Calculated properties

Fe2Pd [P-3m1, #164] (with the lattice vectors of Fe2Ni) was studied in DFT-PBEsol, where its mean distance to the nearest neighbour equals 2.362 Å and its mean distance from the Pd site to its 12 nearest neighbours equals 2.549 Å.
cubic SrTiO3 [Pm-3m] (+1% biaxial strain in the (001) plane) was studied in DFT-PBE, where its volume equals 12.4 Å³/atom. Experimentally, unstrained SrTiO3 (Pm-3m) has a volume of 11.85 Å³/atom (diffraction).
Within DFT (LDA), CaZn2P2 [P-3m1] (-2% biaxial strain in the (0001) plane) is found to have a volume of 17.5 Å³/atom. Experimentally, unstrained CaZn2P2 (P-3m1) has a volume of 19.31 Å³/atom (diffraction).
TaTiMoP3 [P3m1] was studied in PET-OMat-S (machine-learned potential) (remark: without LO-TO splitting), where its highest zone-center phonon equals 413 cm-1.